Simulation summary

PbGe3S4 in Pm, monoclinic; PBEsol (remark: doubtful: it includes the strain energy of another functional's geometry); formation energy from the elements -0.4 eV atom⁻¹
NbWCN in Pmm2, orthorhombic, (010) biaxial strain, ε = -1.5%; PBEsol; D(E) averaged from about 0.2 eV below to about 0.2 eV above EF 0.117 states/eV per atom; strain energy Es 12.74 meV/atom; half-trace of the in-plane stress tensor (compression negative) -13.06 GPa
ordered Ga0.5Al0.5As in P3m1, trigonal, (0001) biaxial strain, ε = -0.8%; PBE+D3(BJ) (remark: without LO-TO splitting); highest Γ-point phonon frequency 364 1/cm
Pb4C3Ge in P-4m2, tetragonal; PET-OMAD-S (machine-learned potential); modulus of rigidity (Hill average) 30.35 GPa; Young's modulus (Voigt–Reuss–Hill average) 79.47 GPa; elastic constant C11 111.7 GPa; elastic constant C12 43.52 GPa; elastic constant C13 55.38 GPa; elastic constant C33 93.12 GPa
cadmium metasilicate (CdSiO3) in C2/m, monoclinic; r2SCAN; average of the 6 shortest interatomic distances from the Si site 1.837 Å
ordered Ta1.5Nb0.5O5 in Pm, monoclinic, (010) biaxial strain, ε = -2.4%; PBE; strain energy Es 30.52 meV/atom; half-trace of the in-plane stress tensor (compression negative) -14.95 GPa
SrHg in Cmcm, orthorhombic, cell parameters taken from SrPb; PBEsol; D(E) averaged from about 0.2 eV below to about 0.2 eV above EF 0.888 states/eV per atom; avg. Fermi velocity vF 3.613 10⁵ m/s
Hf2TiN3 in P-3m1, trigonal; r2SCAN; D(E) averaged from about 0.2 eV below to about 0.2 eV above EF 0.337 states/eV per atom
Pb2BiTaO6 in P4/mmm, tetragonal; SCAN (remark: doubtful: it includes the strain energy of another functional's geometry); formation energy from the elements -1.6 eV atom⁻¹
B2NAs in P-6m2, hexagonal; LDA; wavenumber of the lowest-lying optical phonon at the Brillouin zone centre (negative if imaginary) -308.4 1/cm
BO2N, two-dimensional (2D) nanosheet; LDA; theoretical band gap 0.3 eV
Pt in Fm-3m; PET-OMAD-S (machine-learned potential); bulk modulus B 264 GPa; vs experiment: bulk modulus = 278.3 GPa (fcc)
HfSnSe4, two-dimensional (2D) nanosheet; PBEsol (remark: without LO-TO splitting); highest Γ-point phonon frequency 230 1/cm
In3ScO6 in R3, rhombohedral; MACE-MPA-0 (machine-learned potential); elastic constant C44 63.55 GPa
FeNiB2 in Pmc21, orthorhombic, ε_[010] = -0.8%, uniaxial; PBEsol; mean atomic volume 8 Å^3/atom
hexagonal indium mononitride; PBE; calculated density 6.691 g/cm³; mean nearest-neighbour (NN) spacing 2.179 Å; length of lattice vector a 3.575 Å; cell length c 5.778 Å; average of the 4 shortest interatomic distances from the In site 2.182 Å; vs experiment: density = 6.88 g/cm³, a = 3.544, c = 5.718 Å (wurtzite)
ordered Mg0.25Zn0.75O in P3m1, trigonal; r2SCAN; elastic constant C33 201.3 GPa; elastic constant C44 41.75 GPa
GeSi2 in C2/m, monoclinic, (001) biaxial strain, ε = -3%; PBEsol; length of lattice vector a 12.54 Å; b lattice parameter 3.791 Å; cell length c 5.597 Å; calculated density 3.538 g/cm³; mean nearest-neighbour (NN) spacing 2.330 Å; min. Ge–1NN distance 2.369 Å
aluminium diboride (AlB2) in P6/mmm, hexagonal; PBEsol; mean atomic volume 8 Å^3/atom
ordered In0.5Ga0.5P0.5Sb0.5 in R3m, rhombohedral; LDA; theoretical band gap 0.0 eV
PtAuRuAl in Pmmm, at 9 GPa; PBEsol; length of lattice vector a 3.644 Å; b lattice parameter 3.899 Å; cell length c 3.981 Å; calculated density 15.27 g/cm³; mean nearest-neighbour (NN) spacing 2.669 Å
rock-salt PbSe in Fm-3m; MS2; bulk modulus B 52 GPa; vs experiment: bulk modulus = 47.9 GPa (rock salt, 298 K, high-pressure neutron powder diffraction)
Fe2Pd3Ag3 in P4mm; SevenNet-l3i5 (machine-learned potential); wavenumber of the lowest-lying optical phonon at the Brillouin zone centre (negative if imaginary) 58.96 1/cm
Ba2TiSnO6 in P4/mmm, tetragonal, (001) biaxial strain, ε = +2%; MS2; theoretical band gap 2.1 eV
GaSbSeTe2, sheet; LDA; conduction band minimum below the vacuum level 5.2 eV
MnFeCoPd in P4mm, tetragonal; PBEsol; length of lattice vector a 2.726 Å; cell length c 6.492 Å; calculated density 9.502 g/cm³; mean nearest-neighbour (NN) spacing 2.453 Å
TlInNP in R3m, rhombohedral; PBE; D(EF) 0.193 states/eV per atom
CsLuHf2O6 in Pmm2, orthorhombic; PBE (remark: doubtful); direction-averaged hole mass mh (harmonic mean) 2.309 m_0
cubic calcium titanium trioxide in Pm-3m, cubic; PW91; theoretical smallest valence-to-conduction band gap at the same k-point 2.347 eV; vs experiment: CaTiO3 (orthorhombic perovskite, Pnma): smallest direct gap = 3.5 eV (Gamma-Gamma, approximate)
rock-salt columbium carbide; MEAM (force field); mean atomic volume 12 Å^3/atom; vs experiment: volume = 11.16 Å³/atom (diffraction)
wurtzite CdS in P63mc; PBEsol; mean atomic volume 25 Å^3/atom; vs experiment: volume = 25.12 Å³/atom (diffraction)
Li2BeSiO4 in Pc, +0.75% uniaxial strain along [010]; PBEsol; theoretical smallest valence-to-conduction band gap at the same k-point 6.195 eV